Crystal, Space group, System, Theory, Remark, Result, measured
rock-salt SrS, Fm-3m, -, AM05, -, cell volume per atom 27 Å^3/atom, volume 27.14 Å³/atom (diffraction)
indium gallium arsenide InGa2As3, Imm2, "(010) surface plane, film thickness 12.5 Å", GGA-PBEsol, -, theoretical direct band gap 0.702 eV, -
BaSrZrSnO6, F-43m, -, AM05, -, cell volume per atom 14 Å^3/atom, -
KBe2BO3F2, R32, "neutral Be vacancy (V_Be), 36-site supercell", GGA-PBEsol, -, mean radial displacement of the defect's first coordination shell (positive outward) 0.048 Å; largest displacement of a host atom 1.853 Å, -
ScSbTe3, P2/m, "isolated sheet, 1-layer-thick film", PET-OMAD-S+D3(BJ) (machine-learned potential), -, cleavage energy Ecl 0.7 J m-2, -
Au3Cd2, C2/m, "(001) surface, 14.2 Å film", revPBE, doubtful: it includes the strain energy of another functional's geometry, surface energy per unit area 0.7 J m-2, -
ordered Ta0.25Nb0.75N, Imm2, -, GGA-PBEsol, -, formation energy per atom -1.3 eV per atom, -
gold zinc tin telluride Au2ZnSnTe4, I-42m, "Bi incorporated on the Sn sublattice (Bi_Sn), 1 of 4 replaced", optB88-vdW, doubtful: it includes the strain energy of another functional's geometry, energy of substitution 0.5 eV, -
zircon gadolinium vanadate, -, "(110) surface plane, film thickness 10.3 Å", LAK, -, electron affinity χ 4.7 eV, -
β-cobalt, -, "(111) surface plane, film thickness 4.0 Å", MEAM (force field), -, surface energy per unit area 1.9 J m-2, Co (Fm-3m): mean surface energy 1.95 J/m² (solid at melting point)
delafossite AgInO2, R-3m, "(11-20) surface, 9.8 Å film", GGA-PBEsol, -, average nearest-neighbor distance ⟨dNN⟩ 2.067 Å; separation of the film's two opposite outermost atomic planes 8.245 Å; minimum nearest-neighbour distance 2.024 Å, -
ordered Sn0.875Ge0.125, P-43m, -, GGA-PBE, -, crystallographic density Dx 5.346 g/cm³; average nearest-neighbor distance ⟨dNN⟩ 2.789 Å; lattice constant a 6.547 Å; mean Ge–neighbor distance (4 nearest neighbors) 2.741 Å; mean Sn–neighbor distance (4 nearest neighbors) 2.850 Å, -
BiScSb2Se2Te4, -, isolated sheet, GGA-PBE, -, electron effective mass m* 0.17 m0, -
Ga3As2Sb, Imm2, "(010) surface, 18.6 Å film", r²SCAN, doubtful: it includes the strain energy of another functional's geometry, surface energy per unit area 0.7 J m-2, -
Mg3H2Cl4, I4/mmm, "(100) surface plane, film thickness 7.3 Å", HSE06@PBE, -, electron affinity χ 2.6 eV, -
ordered Si0.5Ge0.3Sn0.2, Cm, "P incorporated on the Si sublattice (P_Si) (site 4 of 5), 1 of 15 replaced", GGA-PBE, doubtful, net spin magnetization integrated over the cell 0.343 μB; maximum local spin moment 0.020 μB, -
ordered Mg0.25Cd0.25Zn0.5O, Amm2, "(010) surface plane, film thickness 3.9 Å", GGA-PBEsol, -, electron work function 5.7 eV, -
ZrSnS2Se2, Pm, -, PBE+D3(BJ), -, cell volume per atom 24 Å^3/atom, -
HfZrSeS5, Pm, "sheet, 2 layers", rev-vdW-DF2, -, theoretical direct band gap 0.875 eV, -
YNbO4 (yttrium niobate), P2/c, "(001) surface plane, film thickness 7.9 Å", HSE06@PBE, -, ionization energy 8.4 eV, -
PtPd5GeSi2, P1, "neutral Ge-on-Pd antisite defect (Ge_Pd) (site 5 of 5), 27-site supercell", r2SCAN+rVV10, -, density of states within about 0.4 eV of the Fermi energy 0.242 states/eV per atom, -
In3Al2P5, Imm2, "neutral Al vacancy, 30-atom cell", PBE+D3, "doubtful: the moment doesn't fit the electron count, so bands are partly filled on this k-mesh", theoretical largest spacing between adjacent energy levels near the Fermi level 1.075 eV; theoretical occupied-unoccupied gap 0.000 eV, "In3Al2P5 (alloy, P63mc): band gap 2.23 eV (nanostructure, 300 K, photoluminescence)"
ordered In0.5Al0.5P0.5Sb0.5, P3m1, -, PET-MAD-S 1.6 (machine-learned potential), -, modulus of rigidity (Hill average) 25.47 GPa; VRH-averaged elastic modulus E 66.49 GPa; C11 86.97 GPa; C12 39.95 GPa; C13 35.40 GPa; C33 120.9 GPa, -
AlN (aluminum nitride), Fm-3m, "(110) surface plane, film thickness 21.5 Å", r²SCAN, -, average nearest-neighbor distance ⟨dNN⟩ 1.983 Å; separation of the film's two opposite outermost atomic planes 19.89 Å; minimum nearest-neighbour distance 1.914 Å, -